Calculated properties

Cu$_{2}$Ti$_{3}$O$_{7}$ (P$\bar{1}$)
functional: r2SCAN+U
E$_{f}$: -2.6 eV/atom

La2Re2O (Fd-3m)
functional: r2SCAN
E$_{f}$: -1.0 eV/atom

IrZn$_{2}$ (I4/mmm)
functional: r2SCAN
E$_{f}$: -0.2 eV/atom

BeNiAl$_{3}$BO$_{8}$ (Pmc2$_{1}$)
functional: r2SCAN+U
E$_{f}$: -2.9 eV/atom

Na$_{9}$Ir$_{8}$O$_{24}$ (P$\bar{1}$)
functional: r2SCAN
E$_{f}$: -1.2 eV/atom

Ba$_{8}$Co$_{5}$Ge$_{7}$O$_{28}$ (P1)
functional: r2SCAN+U
E$_{f}$: -2.3 eV/atom

Ru$_{3}$Nb$_{5}$O$_{16}$ (P$\bar{4}$2$_{1}$m)
functional: r2SCAN
E$_{f}$: -2.3 eV/atom

Ir3O (P-3)
functional: SCAN
E$_{f}$: 0.3 eV/atom

Al3VN4 (P63/mmc)
functional: r2SCAN
E$_{f}$: -1.4 eV/atom

chalcopyrite CuInS2 (I-42d)
functional: HSE06
E$_{f}$: -0.6 eV/atom
experiment: formation enthalpy = -222 kJ/mol (give or take 0.034, from 902 to 1,110 K, by Knudsen-cell mass spectrometry)

Mg11Mn6Fe6O32 (R32)
functional: r2SCAN+U
E$_{f}$: -2.3 eV/atom

Sc$_{4}$Sn$_{3}$O$_{12}$ (P$\bar{1}$)
functional: HSE06
E$_{f}$: -2.7 eV/atom